Task: estimate the AM05 result for trigonal Zr$_{2}$TaSiC$_{4}$ (P3m1, no. 156).
Answer: computed band gap 0.00 eV

Q: What does DFT-r2SCAN give for tetragonal HfPd$_{2}$Cu (P4/mmm, no. 123)?
A: The computed band gap is 0.00 eV.

Q: What does DFT (LDA) give for monoclinic Ta$_{2}$NbRu$_{6}$Pt$_{3}$ (C2/m, no. 12) (under an applied pressure of 8 GPa)?
A: The computed band gap is 0.00 eV.

Task: estimate the DFT-HSE06 result for rhombohedral PtRh (R-3m, no. 166).
Answer: computed band gap 0.00 eV

Task: estimate the r²SCAN+D3(BJ)-ATM result for trigonal ordered In$_{0.5}$Ga$_{0.5}$P$_{0.25}$As$_{0.75}$ (P3m1, no. 156) (under an applied pressure of 2 GPa).
Answer: computed band gap 0.35 eV

Q: What does DD-RSH-CAM give for tetragonal La$_{2}$O$_{2}$Se (I4/mmm, no. 139) (under biaxial strain of -1% in the (001) plane)?
A: The computed band gap is 3.89 eV.

Q: What does DFT-PBEsol give for Zr5NbC2N4 (Amm2)?
A: The computed band gap is 0.00 eV.

Task: estimate the PBEsol0 result for monoclinic ordered Mg$_{0.25}$Hg$_{0.75}$S$_{0.25}$Se$_{0.5}$Te$_{0.25}$ (Cm, no. 8).
Answer: computed band gap 1.28 eV

Q: What does HSE06+D3 give for gamma-GaSe (R3m) (+1% uniaxial strain along [1-100])?
A: The computed band gap is 1.81 eV.
Experimentally, unstrained GaSe (R3m) has a band gap of 2.0 eV.

Q: What does BEEF-vdW give for trigonal HfZrMoTe$_{6}$ (P3m1, no. 156)?
A: The computed band gap is 0.00 eV.

Task: estimate the evGW0@r²SCAN result for TaNbV2O10 (Amm2).
Answer: computed band gap 3.48 eV

Task: estimate the DFT-r2SCAN result for monoclinic ordered Ca$_{2}$SiSe$_{3.5}$S$_{0.5}$ (Pm, no. 6).
Answer: computed band gap 2.85 eV